In the lab, unstrained SrC2 (I4/mmm) shows a highest zone-centre phonon of 1847 cm⁻¹ (powder, Raman). When CaC2-type SrC2 (+3% strain along the [001] axis, no transverse cell relaxation) is calculated with DFT-PBE (remark: without LO-TO splitting), the highest-frequency Γ mode without LO–TO splitting is 1840 cm-1.
When Ba3Al3SiGe2 in R32 (+3% biaxial strain parallel to (0001)) is calculated with DFT-PBE, the out-of-plane strain ε_⊥ for the (0001) orientation is -1.838 %.
We ran DFT-PBE on ScTaB4 in Pmmm (-0.5% biaxial strain parallel to (001)) and found that its volume per atom is 9.4 Å3/atom.
We ran rVV10 on Ga2AlB2N5 in Imm2 (remark: without LO-TO splitting) and found that its highest-frequency Γ mode without LO–TO splitting is 966 cm-1.
We ran PET-OMat-S (machine-learned potential) on hexagonal Ta2N in P-31m (+2.4% axial strain in the [0001] direction) and found that its elastic strain energy is 6.542 meV atom⁻¹ and its applied uniaxial stress (σ > 0 for tension) is 6.595 GPa.
We ran DFT-PBE on HfZr2Se6 in I4/mmm and found that its ΔE_f is -1.00 eV per atom.
We ran DFT (LDA) on ordered Sc0.8In0.2N in R-3m and found that its ΔE_f is -1.84 eV per atom.
We ran DFT-PBEsol on ZnBi2SnO6 in R3 and found that its m_h* (harmonic average over directions) is 2.056 m_e, its G_Hill is 31.47 GPa, its E_VRH is 85.69 GPa, its C11 is 195.1 GPa and its C12 is 126.1 GPa.